First-principles data

| compound | symmetry | system | theory | remark | result | experiment |
|---|---|---|---|---|---|---|
| monoclinic InAsS$_{3}$ | #12 | - | optB88-vdW | - | calculated smallest direct gap 1.343 eV | - |
| MgZnO2 | P-4m2 | -1% biaxial strain in the (001) plane | hybrid DFT (HSE06) | - | calculated smallest direct gap 3.433 eV | MgZnO2 (alloy, P63mc): band gap 4.5 eV (film) |
| Zn4SSeTe2 | R3m | - | rMS-RPBEl | - | calculated smallest direct gap 0.704 eV | - |
| orthorhombic Li$_{2}$SrGeSe$_{2}$S$_{2}$ | #42 | - | DSH | - | calculated smallest direct gap 3.589 eV | - |
| monoclinic ordered BiSbS$_{0.5}$Se$_{0.5}$Te$_{2}$ | #8 | - | r2SCAN+D3(BJ) | - | calculated smallest direct gap 0.656 eV | - |
| tetragonal RbMg$_{4}$Sb$_{3}$ | #123 | at 8 GPa | LC-ωPBE+SOC | - | calculated smallest direct gap 4.622 eV | - |
| hexagonal InGaO3 | P63/mmc | - | CAM-B3LYP | - | calculated smallest direct gap 6.636 eV | InGaO3 (β-Ga2O3 type, C2/m): band gap 3.3 eV (approximate) |
| monoclinic RbKAuAs | #11 | -2.25% biaxial strain in the (010) plane | hybrid DFT (HSE06) | - | calculated smallest direct gap 1.583 eV | - |
| orthorhombic MgLuNO | #26 | on the lattice of MgLaNO | DD-r2SCANH | - | calculated smallest direct gap 3.543 eV | - |
| TiGeO4 | Cmmm | -0.75% uniaxial strain along [001] | DSH | - | calculated smallest direct gap 3.767 eV | - |
| BeHg3S2Se2 | Fmm2 | -1% biaxial strain in the (001) plane | r2SCANh | - | calculated smallest direct gap 1.047 eV; energy relative to the unstrained cell 0.957 meV/atom; mean in-plane stress, positive in tension -0.647 GPa | - |
| HfSn2C3 | P3m1 | - | MS0 | - | calculated smallest direct gap 1.592 eV | - |
| trigonal ordered W$_{0.25}$Mo$_{0.75}$S$_{1.5}$Te$_{0.5}$ | #156 | +1.2% biaxial strain in the (0001) plane | hybrid DFT (HSE06) | - | calculated smallest direct gap 1.508 eV | - |
| orthorhombic ordered YSBr$_{0.5}$I$_{0.5}$ | #25 | - | rVV10 | - | calculated smallest direct gap 2.522 eV | - |
| trigonal BaMg$_{5}$P$_{4}$ | #164 | +2.25% uniaxial strain along [1-100], other dimensions held | hybrid DFT (HSE06) | - | calculated smallest direct gap 2.207 eV | - |
| tetragonal SrCu$_{2}$SiSe$_{4}$ | #121 | - | HISS | - | calculated smallest direct gap 2.345 eV; hole mass (harmonic mean over directions) 0.551 m_e | - |
| orthorhombic BeZn$_{2}$Te$_{3}$ | #44 | - | hybrid DFT (HSE06) | - | calculated smallest direct gap 2.790 eV | - |
| orthorhombic tetraarsenic triselenide (As$_{4}$Se$_{3}$) | #62 | - | DD-RSH-CAM | - | calculated smallest direct gap 2.324 eV | - |
| LiZrPtGa | F-43m | +3% biaxial strain in the (001) plane | DD-PBE0 | - | calculated smallest direct gap 1.867 eV | - |
| Zr3PtSe8 | P-3m1 | - | HSE06+D3(BJ) | doubtful: the gap is so narrow that the bands may be crossed or inverted | calculated smallest direct gap 1.101 eV | - |
| Ba2AgCuSb2 | P-6m2 | - | DFT (r2SCAN) | - | calculated smallest direct gap 0.637 eV | - |
| trigonal ordered Mg$_{0.125}$Zn$_{0.875}$S$_{0.75}$Se$_{0.25}$ | #156 | on the lattice of CdZn7S6Se2 | DD-RSH-CAM | - | calculated smallest direct gap 3.369 eV | - |
| tetragonal InGa$_{5}$P$_{6}$ | #115 | - | DFT (LDA) | - | calculated smallest direct gap 1.259 eV | - |
| ZrTiO4 | C2 | +3% biaxial strain in the (001) plane | hybrid DFT (HSE06) | - | calculated smallest direct gap 4.905 eV | unstrained ZrTiO4 (alloy, Pbcn): band gap 3.65 eV (diffuse reflectance at room temperature) |
| monoclinic ordered WSe$_{0.5}$STe$_{0.5}$ | #8 | +1% uniaxial strain along [001] | vdW-DF-cx | - | calculated smallest direct gap 0.650 eV | - |
| cubic SnHg$_{3}$S$_{4}$ | #215 | - | hybrid DFT (HSE06) | - | calculated smallest direct gap 1.633 eV | - |
| tetragonal Rb$_{2}$AuH$_{5}$ | #107 | +3.6% biaxial strain in the (001) plane, other dimensions held | hybrid DFT (HSE06) | - | calculated smallest direct gap 2.633 eV; energy relative to the unstrained cell 4.380 meV/atom; mean in-plane stress, positive in tension 0.894 GPa | - |
| CaInGeH | P3m1 | - | DFT (LDA) | - | calculated smallest direct gap 0.853 eV | - |
| orthorhombic AlB$_{2}$N$_{3}$ | #44 | +1% biaxial strain in the (010) plane | DFT-PBEsol | - | calculated smallest direct gap 3.227 eV | - |
| rhombohedral SrLi$_{4}$P$_{2}$ | #166 | - | HISS | - | calculated smallest direct gap 2.850 eV | - |
| monoclinic Ge2Hg2P3Sb | C2 | - | HISS+SOC | - | calculated smallest direct gap 0.726 eV; hole mass (harmonic mean over directions) 0.105 m_e | - |
| trigonal La$_{3}$LuO$_{6}$ | #156 | - | DFT-PBEsol | - | calculated smallest direct gap 3.915 eV | - |